According to HSE06@PBE, a sheet of HfZr2Se6 [R-3] (1 layer) has a calculated smallest direct gap of 2.261 eV.
At the GLLB-SC level, a sheet of Sn$_2$SSe [Amm2] (2 layers) (remark: doubtful) shows a calculated smallest direct gap of 1.438 eV.
Experimentally, bulk SnO (P4/nmm) has a smallest direct gap of 2.27 eV. According to HSE06, a sheet of SnO (tin(II) oxide) [Pmn2$_1$] (2 layers) has a calculated smallest direct gap of 3.076 eV.
According to HSE06@PBE, CsICl$_2$ (cesium dichloroiodate) [R$\bar{3}$m] has a calculated smallest direct gap of 3.584 eV.
According to r²SCAN, a (10-10) film of KSnAs (about 7 Å thick, with P for the outermost As) has a calculated smallest direct gap of 0.734 eV.
According to PBE0@PBE, a (0001) slab of phenacite-type trigermanium tetranitride (4.6 Å film) has a calculated smallest direct gap of 2.355 eV.
According to HSE06@PBE, a (100) slab of InGaPAs [Pmn2$_1$] (6.2 Å film) has a calculated smallest direct gap of 1.149 eV.
At the HSE06 level, NaLiCl$_2$ [P4/mmm] shows a calculated smallest direct gap of 7.049 eV.
In experiments on As2Te3 (C2/m), the band gap is 1.0 eV (monoclinic, 0 K). According to HSE06@PBE, As$_2$Te$_3$ (diarsenic tritelluride) [C2/m] has a calculated smallest direct gap of 0.803 eV.
Experiment gives bulk SnS2 (P-3m1) a smallest direct gap of 2.88 eV (optical measurement). At the HSE06@PBE level, a sheet of 4H-stannic sulfide (1 layer) shows a calculated smallest direct gap of 2.666 eV.
At the HSE06@PBE level, a sheet of PbSn$_2$O$_3$ [Pmmn] (2 layers) shows a calculated smallest direct gap of 3.043 eV.
At the HSE06 level, the (010) surface of ScCu3In2O6 [C2/m] (9.8 Å film) shows a calculated smallest direct gap of 1.781 eV.
According to PBEsol, LiAgF4 [P21/c] has a calculated smallest direct gap of 1.627 eV.
At the r²SCAN level, Bi2Sb2Te5Se [Cm] shows a calculated smallest direct gap of 0.637 eV.
According to HSE06@PBE, the (110) surface of NaS2 [I-42d] (6.9 Å film) has a calculated smallest direct gap of 3.122 eV.
In experiments on ZnS (P63mc), the band gap is 3.91 eV (2H, 2 K, gap at Gamma). According to GLLB-SC, hexagonal zinc monosulfide has a calculated smallest direct gap of 3.549 eV.
At the HSE06@PBE level, a sheet of SnGeBi$_4$Te$_8$ [P$\bar{1}$] (1 layer) shows a calculated smallest direct gap of 1.331 eV.
According to HSE06, a (11$\bar{2}$0) slab of Si$_3$Ge$_2$Sn [P3m1] (6.0 Å film, hydrogen-capped) has a calculated smallest direct gap of 2.120 eV.
According to GLLB-SC, a (010) slab of Si$_2$GeN$_4$ [P2$_1$/m] (5.9 Å film) has a calculated smallest direct gap of 3.517 eV.
According to PW91, a (100) slab of Mg$_2$CaSn$_2$S$_5$ [I4/mmm] (4.0 Å film) has a calculated smallest direct gap of 2.258 eV.
At the PBE level, a (11$\bar{2}$0) slab of Mg$_2$SSe [R3m] (8.3 Å film) shows a calculated smallest direct gap of 2.903 eV.
Experimentally, bulk NaBr (NaCl structure, Fm-3m) has a band gap of 7.5 eV. According to r²SCAN, a (001) slab of rock-salt sodium bromide (15.1 Å film) has a calculated smallest direct gap of 4.961 eV.
According to HSE06, NaCuCl2 [P3m1] has a calculated smallest direct gap of 2.806 eV.
As measured, LiNbO3 (R3c) has a smallest direct gap of 3.9 eV (single crystal, 298 K, direct transition). At the PBEsol level, ferroelectric LiNbO3 [R3c] shows a calculated smallest direct gap of 3.425 eV.
At the PBEsol level, SnSiO$_4$ [C222$_1$] shows a calculated smallest direct gap of 2.981 eV.
According to HSEsol, a (010) slab of Al$_3$InP$_2$Sb$_2$ [Cm] (8.4 Å film) has a calculated smallest direct gap of 1.917 eV.
According to GLLB-SC, a sheet of HfSSe [C2/m] (3 layers) has a calculated smallest direct gap of 1.256 eV.
When bulk SnS (alpha-SnS, orthorhombic Pnma) is measured, the smallest direct gap is 1.3 eV (single crystal, 300 K, spectroscopic ellipsometry). According to WC, a (110) slab of SnS (stannous sulfide) [Pnma] (3.8 Å film) has a calculated smallest direct gap of 1.007 eV.
According to PBE, GeSb$_2$Se$_4$ [R3m] has a calculated smallest direct gap of 0.303 eV.
At the PBE level, a (100) slab of Sc$_3$Al$_2$N$_5$ [C2/m] (17.7 Å film) shows a calculated smallest direct gap of 0.455 eV.
At the r²SCAN level, the (010) surface of HgP4 [P21/c] (15.6 Å film) shows a calculated smallest direct gap of 0.720 eV.
At the rev-vdW-DF2 level, PtPdSe$_2$S$_2$ [Pc] shows a calculated smallest direct gap of 0.768 eV.